CaNiC in P42/mmc; PBEsol; density of states within about 0.2 eV of the Fermi level: 0.419 states/eV per atom; shear modulus (Hill average): 48.51 GPa; Young's modulus (Hill average): 125.7 GPa; elastic constant C11: 311.8 GPa; elastic constant C12: 29.97 GPa; elastic constant C13: 46.46 GPa
CeSH in P63/mmc, in the CeSeH lattice; PBEsol+SOC; density of states within about 0.2 eV of the Fermi level: 2.277 states/eV per atom; largest spin moment on one atom: 0.862 μB; largest orbital moment on one atom, in size: 0.868 μB
CaRhNiGe2 in I-4m2, on the lattice of CaRhNiSi2; HSE06; density of states within about 0.2 eV of the Fermi level: 0.436 states/eV per atom
WAl5 in R32, +1.2% uniaxial strain along [1-100]; r2SCAN; density of states within about 0.2 eV of the Fermi level: 0.249 states/eV per atom; energy relative to the unstrained cell: 1.359 meV/atom; uniaxial stress, positive in tension: 2.367 GPa
Ti3Rh2CoAl3 in P-62m; PBEsol+SOC; density of states within about 0.2 eV of the Fermi level: 0.626 states/eV per atom; largest spin moment on one atom: 0.424 μB; largest orbital moment on one atom, in size: 0.008 μB
NiCuAs2 in P-3m1; PBEsol; density of states within about 0.2 eV of the Fermi level: 0.369 states/eV per atom; mean Fermi velocity: 6.816 10⁵ m/s; shear modulus (Hill average): 39.78 GPa; Young's modulus (Hill average): 108.2 GPa; elastic constant C11: 183.3 GPa; elastic constant C12: 126.1 GPa
BAl3Sb4 in R3m, at 0.5 GPa; SCAN; density of states within about 0.2 eV of the Fermi level: 0.031 states/eV per atom
Mg2ScPd3 in P4/mmm, +3% [110] uniaxial strain, lateral dimensions fixed; sX-LDA; density of states within about 0.2 eV of the Fermi level: 0.386 states/eV per atom
Al3B2N4Sb in R3m; PBEsol; density of states within about 0.2 eV of the Fermi level: 0.092 states/eV per atom
Pt5Al in Cmmm; LDA; density of states within about 0.2 eV of the Fermi level: 0.825 states/eV per atom
MgNdPtGe2 in I-4m2; r2SCAN; density of states within about 0.2 eV of the Fermi level: 0.763 states/eV per atom; spin polarisation near the Fermi level: 64.55 %; largest spin moment on one atom: 3.202 μB
NiAl7 in C2/m; PBEsol; density of states within about 0.2 eV of the Fermi level: 0.379 states/eV per atom; shear modulus (Hill average): 44.63 GPa; Young's modulus (Hill average): 116.8 GPa; Poisson's ratio (Hill average): 0.308; longitudinal speed of sound in a polycrystal: 6.851 km/s; transverse speed of sound in a polycrystal: 3.605 km/s
WP in P-6m2; HSE06; density of states within about 0.2 eV of the Fermi level: 0.311 states/eV per atom; mean Fermi velocity: 8.110 10⁵ m/s
BaSi2 in P6/mmm, +1% [11-20] uniaxial strain, lateral dimensions fixed; HSE06; density of states within about 0.2 eV of the Fermi level: 0.516 states/eV per atom; mean Fermi velocity: 6.813 10⁵ m/s; energy relative to the unstrained cell: 0.398 meV/atom; uniaxial stress, positive in tension: 0.585 GPa
La2ScCu in P4mm, in the La2ScAg lattice; PBEsol; density of states within about 0.2 eV of the Fermi level: 1.398 states/eV per atom; mean Fermi velocity: 2.642 10⁵ m/s; Drude plasma energy (mean over directions): 3.843 eV; Drude plasma energy (in the basal plane): 4.189 eV; Drude plasma energy (along c): 3.035 eV; resistivity times mean free path, ρλ (mean over directions): 11.94 10⁻¹⁶ Ω m²
Zr2TiPt in P4/mmm; LDA; density of states within about 0.2 eV of the Fermi level: 0.941 states/eV per atom; mean Fermi velocity: 3.312 10⁵ m/s; shear modulus (Hill average): 51.65 GPa; Young's modulus (Hill average): 139.0 GPa; elastic constant C11: 204.9 GPa; elastic constant C12: 141.2 GPa
LaRh2NiB in P4/mmm, in the ScRh2NiB lattice; LDA; density of states within about 0.2 eV of the Fermi level: 0.147 states/eV per atom; largest spin moment on one atom: 0.000 μB
MgY3C in Pm-3m; AM05 (remark: doubtful: the average over energy may be far from the value at the Fermi level itself, and can even change the other way); density of states within about 0.2 eV of the Fermi level: 1.386 states/eV per atom
AgNiP in I4/mmm; r2SCAN+rVV10; density of states within about 0.2 eV of the Fermi level: 0.588 states/eV per atom
MoCuAl in Fmmm; PBEsol; density of states within about 0.2 eV of the Fermi level: 0.509 states/eV per atom; Drude plasma energy (mean over directions): 3.760 eV; resistivity times mean free path, ρλ (mean over directions): 15.38 10⁻¹⁶ Ω m²
gamma′-Ni3Al in Pm-3m; r2SCAN+rVV10; density of states within about 0.2 eV of the Fermi level: 0.580 states/eV per atom; mean Fermi velocity: 3.109 10⁵ m/s; spin polarisation near the Fermi level: -63.73 %; largest spin moment on one atom: 0.329 μB [observed: ordered moment 0.075 μB (cubic Cu3Au type (L1_2), for Ni, magnetisation)]
Ni5Al3 in Cmmm, +1% biaxial strain parallel to (010); OFR2; density of states within about 0.2 eV of the Fermi level: 0.475 states/eV per atom; energy relative to the unstrained cell: 1.522 meV/atom; mean in-plane stress, positive in tension: 2.476 GPa
ordered PbGe0.25Sn0.75 in Amm2, -0.8% biaxial strain parallel to (010); r2SCAN+SOC; density of states within about 0.2 eV of the Fermi level: 0.112 states/eV per atom; energy relative to the unstrained cell: 0.960 meV/atom; mean in-plane stress, positive in tension: -0.537 GPa
Sb3Ga2PAs4 in Imm2; r2SCAN+SOC; density of states within about 0.2 eV of the Fermi level: 0.284 states/eV per atom